1. Be1 Cl6 Ge1 K1 Na1 (R3, no. 146), (0001) biaxial strain, ε = +1%: DFT (PBEsol) cell volume per atom 27.3 Å³/atom
2. Sr2IrO4 (P4/mmm): r2SCAN meta-GGA (remark: doubtful) electron effective mass m* 6.28 m_e
3. Br2 Cl4 Cs2 La1 Na1 (I4/mmm, no. 139): PET-OMAD-S+D3(BJ) (machine-learned potential) cell volume per atom 32.4 Å³/atom
4. ordered Ta₀.₅Nb₀.₅CoAg₂ (P-4m2, no. 115): r2SCAN meta-GGA cell volume per atom 15.2 Å³/atom
5. Ge1 Ir2 Mn1 (Fm-3m, no. 225), in the ZnIr₂Ge lattice: TM theoretical Eg 0.00 eV
6. Al2 Ir3 Ta1 (P6₃/mmc, no. 194): r2SCAN meta-GGA E_f -0.83 eV per atom
7. Ca2 Hf1 S4 (Pbam, no. 55): DFT (PBEsol) directional harmonic mean hole mass ⟨1/mh*⟩⁻¹ 0.622 m_e, Hill-averaged shear modulus GH 32.93 GPa, polycrystalline Young's modulus (Hill) 84.20 GPa, Poisson's ratio (Voigt–Reuss–Hill average) 0.278, aggregate compressional wave velocity VP 5.054 km/s
8. Cu2TlAlSe4 (Ama2): MACE-MPA-0 (machine-learned potential) cell volume per atom 24.4 Å³/atom
9. Al2 B2 Fe2 Ni1 (Cmmm, no. 65): SevenNet-l3i5 (machine-learned potential) bulk modulus B 166 GPa
10. Hf4 N4 Zr1 (I4/m, no. 87), (001) biaxial strain, ε = -1.5%: HSE06 hybrid DFT (remark: doubtful: the average over energy may be far from the value at the Fermi level itself, and can even change the other way) near-Fermi-level density of states (DOS, window half-width ≈ 0.2 eV) 0.377 states/eV per atom
11. Rb2Ag2HfTe4 (C2/m), +1% biaxial strain in the (001) plane: r2SCAN meta-GGA lattice parameter along the a axis 16.60 angstrom, b lattice parameter 4.410 angstrom, lattice parameter c 8.557 angstrom, calculated density 6.095 g cm⁻³, average nearest-neighbor distance ⟨dNN⟩ 3.041 angstrom, min. Hf–1NN distance 2.926 angstrom
12. I4 K1 Sb1 (C2/m, no. 12), (100) biaxial strain, ε = +1.5%: GW (G₀W₀@HSE06) (remark: doubtful: the k-points may have missed a band edge, or a crossing of bands) theoretical Eg 2.83 eV
13. BaInVF6 (P3m1), spins parallel: HSE12 theoretical Eg 3.76 eV
14. Sr4NbSb3O14 (Cm), -2% biaxial strain in the (001) plane: DFT (PBEsol) longest O–X distance (X = first-shell neighbor) 2.112 angstrom, ε⊥ (normal to the (001) plane) 1.357 %
15. Ge1 Lu1 Si1 (Cmcm, no. 63): DFT (PBEsol) bulk modulus B 88 GPa
16. Gd1 H1 S1 (P4/nmm, no. 129), pressurized to 6 GPa: HSE06 hybrid DFT maximum atom-resolved spin moment 6.866 μ_B
17. Al3 Cu2 (P-3m1, no. 164), (10-10) biaxial strain, ε = +1.6%: HSE06 hybrid DFT theoretical Eg 0.00 eV
18. Na1 O6 Sc1 Ti2 (R3, no. 146): DD-r²SCANH theoretical Eg 5.21 eV
19. Ni1 Sb2 U1 (P4/nmm, no. 129): AM05 (remark: not the ground state) magnetic moment per atom 0.40 μB per atom
20. Au2 Co1 Pd1 (P4/mmm, no. 123): DFT (PBEsol) magnetocrystalline anisotropy energy density (positive for an easy axis) -0.904 MJ/m³, orbital magnetic moment of the most magnetic element 0.055 μ_B, Poisson's ratio (Voigt–Reuss–Hill average) 0.375, aggregate compressional wave velocity VP 4.066 km/s, transverse sound velocity vt of the polycrystalline aggregate 1.817 km/s, Debye temperature from elastic constants 248.7 K
21. Al1 C2 Cr2 Hf1 (P6₃/mmc, no. 194): DFT (PBEsol) elastic stiffness constant C13 109.3 GPa, elastic stiffness constant C33 321.3 GPa, elastic stiffness constant C44 119.0 GPa, maximum atom-resolved spin moment 0.980 μ_B, Poisson's ratio (Voigt–Reuss–Hill average) 0.224, aggregate compressional wave velocity VP 6.412 km/s
22. Kr (Fm-3m, no. 225), pressurized to 3 GPa: HSE06+D3 lattice parameter along the a axis 5.211 angstrom, calculated density 3.934 g cm⁻³, average nearest-neighbor distance ⟨dNN⟩ 3.684 angstrom, min. Kr–1NN distance 3.684 angstrom, longest Kr–X distance (X = first-shell neighbor) 3.684 angstrom, ΔV/V -35.18 %; vs measured: Kr (fcc, Fm-3m) at ambient pressure: a = 5.69 Å (at low temperature); Kr (solid, Fm-3m) at ambient pressure: density = 2.823 g/cm³ (solid at the melting point)
23. cubic perovskite BaFeO₃, uniaxially strained by +2.4% along [001]: TPSS magnetic moment per atom 0.71 μB per atom; vs measured: unstrained BaFeO3 (cubic perovskite, Pm-3m): saturation moment per atom = 0.7 μB (powder, in a saturating field, magnetisation)
24. Al1 Cu2 Ti1 (P6₃/mmc, no. 194): EAM (force field) elastic stiffness constant C44 18.56 GPa, Poisson's ratio (Voigt–Reuss–Hill average) 0.388, aggregate compressional wave velocity VP 4.362 km/s, transverse sound velocity vt of the polycrystalline aggregate 1.869 km/s, Debye temperature from elastic constants 252.3 K
25. Ca2 Mg1 O6 Rh1 (R-3, no. 148), (0001) biaxial strain, ε = -3.6%: r2SCAN meta-GGA (remark: not the ground state) magnetic moment per atom 0.30 μB per atom
26. ScTi2As (Cmcm), on the lattice of ScZr2As: MACE-MPA-0 (machine-learned potential) Hill-averaged shear modulus GH 35.45 GPa, polycrystalline Young's modulus (Hill) 81.07 GPa, Poisson's ratio (Voigt–Reuss–Hill average) 0.144, aggregate compressional wave velocity VP 4.474 km/s, transverse sound velocity vt of the polycrystalline aggregate 2.886 km/s, Debye temperature from elastic constants 341.7 K
27. Pt1 S8 Sn2 Zr1 (C2/m, no. 12): r2SCAN meta-GGA calculated density 4.716 g cm⁻³, average nearest-neighbor distance ⟨dNN⟩ 2.474 angstrom, lattice parameter along the a axis 12.51 angstrom, b lattice parameter 7.390 angstrom, lattice parameter c 7.130 angstrom, ∠(a, c) of the conventional cell 123.5 °
28. Al2 Ca2 Se3 Te2 (P-3m1, no. 164): r²SCAN+D3(BJ) E_f -1.42 eV per atom
29. Nb12MoW3 (I4/mmm): PBEsol+DMFT theoretical Eg 0.00 eV
30. Se4 Te1 Zr1 (C2/m, no. 12): r²SCAN+D3(BJ) average distance from the Zr site to its 6 nearest neighbors 2.708 angstrom
31. Ba2SbAsO6 (Cm): r2SCAN meta-GGA median energy of optical excitations 7.092 eV
32. MnFeCoPt (I-4m2): DFT-LDA (remark: not the ground state) magnetic moment per atom 0.61 μB per atom